Calculated properties

monoclinic Pd<sub>2</sub>Cu<sub>3</sub>In<sub>2</sub> in C2/m by HSE06 -> shear modulus (Hill average) 30.92 GPa, Young's modulus (Hill average) 85.26 GPa, Poisson's ratio (Hill average) 0.379, longitudinal speed of sound in a polycrystal 4.032 km/s, transverse speed of sound in a polycrystal 1.783 km/s, elastic Debye temperature 240.6 K
Mn3FeCo2Ni6 in Pmm2 by r2SCAN (remark: doubtful: the cell isn't fully relaxed) -> calculated band gap 0.00 eV
orthorhombic La<sub>2</sub>BiAsO<sub>4</sub>Te<sub>2</sub> in Amm2 by PBEsol -> lowest optical phonon at the zone centre (negative if imaginary) -54.90 cm⁻¹
trigonal cadmium sulphide in P3m1, in the unit cell of HgS by MN15-L -> calculated smallest direct gap 1.683 eV; vs experimental value: unstrained CdS (P63mc): band gap = 2.45 eV (298 K)
orthorhombic NiSi<sub>2</sub>P<sub>3</sub> in Imm2, ε_[001] = +1.5%, uniaxial by vdW-DF-C09 -> density of states within about 0.2 eV of the Fermi level 0.219 states/eV per atom
tetragonal Ti<sub>2</sub>Co<sub>4</sub>NiIr in P4/mmm, in the unit cell of Ti<sub>2</sub>Co<sub>4</sub>IrPt by r2SCAN (remark: doubtful) -> mean distance to the nearest neighbour 2.561 Å, mean distance from the Ni site to its 12 nearest neighbours 2.566 Å
AlB5N3P3 in Amm2 by HSE06 -> calculated band gap 0.00 eV
orthorhombic HfRhP in Pnma, (001) in-plane biaxial strain of +3% by HSE03 -> energy relative to the unstrained cell 30.57 meV/atom, mean in-plane stress, positive in tension 10.40 GPa
monoclinic Sn<sub>2</sub>Pb<sub>7</sub>Si in Cm by LDA -> density of states within about 0.2 eV of the Fermi level 0.212 states/eV per atom
CdHgZn4Te6 in P3m1 by Stillinger-Weber (force field) -> elastic constant C44 15.99 GPa, Poisson's ratio (Hill average) 0.327, longitudinal speed of sound in a polycrystal 3.496 km/s, transverse speed of sound in a polycrystal 1.774 km/s, elastic Debye temperature 190.3 K
monoclinic Rb<sub>2</sub>K<sub>2</sub>AgAuP<sub>2</sub> in Pm by HSE06 -> calculated smallest direct gap 1.715 eV
monoclinic Mn<sub>2</sub>V<sub>2</sub>Se<sub>3</sub>S<sub>3</sub> in Pm by MACE-MPA-0 (machine-learned potential) -> lowest optical phonon at the zone centre (negative if imaginary) 81.23 cm⁻¹
orthorhombic ordered Ba<sub>0.5</sub>Ca<sub>0.5</sub>Pb<sub>2</sub> in Pnma by r2SCAN -> volume 33.9 Å³/atom
orthorhombic ordered In<sub>0.2</sub>Al<sub>0.8</sub>N in Imm2 by r2SCAN -> mean electron effective mass 0.31 m_e
rhombohedral Nb<sub>2</sub>Fe<sub>3</sub>Ni in R-3m, parallel spin configuration by r2SCAN (remark: doubtful) -> volume 13.2 Å³/atom
monoclinic WAlO<sub>4</sub> in C2/m by PBEsol -> volume 9.9 Å³/atom; vs experimental value: volume = 9.78 Å³/atom (diffraction)
alpha-magnesium sesquicarbide by PBEsol -> volume 12.5 Å³/atom
orthorhombic lithium metagermanate in Imm2 by r2SCAN+D3(BJ)-ATM -> mean electron effective mass 0.48 m_e
rhombohedral LiH<sub>3</sub>N<sub>3</sub>C<sub>3</sub>S<sub>3</sub>Cl in R3m by r2SCAN -> hole mass (harmonic mean over directions) 1.059 m_e
Mo2STe3 in P-6m2, P3m1 order with 12% unlike pairs by PET-MAD-S 1.6 (machine-learned potential) (remark: doubtful: it includes the strain energy of another functional's geometry) -> energy relative to the P3m1 order with 22% unlike pairs 5.091 meV/atom
cubic MnAg<sub>3</sub> in Pm-3m by SCAN+rVV10 (remark: not the ground state) -> volume 16.6 Å³/atom
SrZnIn3 in I4mm by PBEsol -> formation energy -0.34 eV/atom
hexagonal Ta<sub>4</sub>InC<sub>2</sub>As in P-6m2 by HSE06 -> formation energy -0.62 eV/atom
cubic CaWF<sub>6</sub> in Fm-3m by PET-OMat-S (machine-learned potential) -> bulk modulus 57 GPa